Sc6B in P-31m | r2SCAN | V/N 23.0 Å^3/atom
Bi$_{7}$HfSb$_{24}$S$_{48}$ in Cm, No. 8 | r²SCAN+rVV10 | V/N 24.7 Å^3/atom
LiAg$_{7}$Cd$_{4}$Si$_{4}$S$_{16}$ in P1, No. 1 | r²SCANh | V/N 22.1 Å^3/atom
Mn$_{3}$Fe in P1, No. 1 | r2SCAN | V/N 13.5 Å^3/atom
SmPd2Si in Pnma | r2SCAN | V/N 18.1 Å^3/atom
Sr$_{3}$Ni$_{3}$Si$_{7}$ in Amm2, No. 38 | r2SCAN | V/N 17.8 Å^3/atom
SrGa2Al2 in I4/mmm | r2SCAN | V/N 20.9 Å^3/atom
ordered Mg$_{0.25}$Zn$_{0.75}$O in Pmc2$_{1}$, No. 26 | HSE06 | V/N 11.9 Å^3/atom
La3Ni3Bi in P63/m | r²SCAN+rVV10 | V/N 24.3 Å^3/atom
K$_{2}$P$_{2}$S$_{6}$ in Immm, No. 71 | r2SCAN | V/N 26.6 Å^3/atom
Ba4PdTaO8 in #65 | r2SCAN | V/N 16.1 Å^3/atom
cheremnykhite (Pb$_{3}$Zn$_{3}$V$_{2}$TeO$_{14}$) | r2SCAN | V/N 14.6 Å^3/atom; vs lab value: volume 14.47 Å³/atom (293 K, diffraction)
α-lanthanum carbide | r²SCAN+rVV10 | V/N 16.9 Å^3/atom; vs lab value: volume 16.95 Å³/atom (diffraction)
Na$_{2}$La$_{2}$Pd$_{24}$As$_{16}$O in Amm2, No. 38, nonmagnetic calculation | r2SCAN | V/N 17.0 Å^3/atom
CuInTeS in Cc | r²SCAN+rVV10 | V/N 25.0 Å^3/atom
ZrTaBe$_{4}$ in P6/mmm, No. 191 | r2SCAN | V/N 12.5 Å^3/atom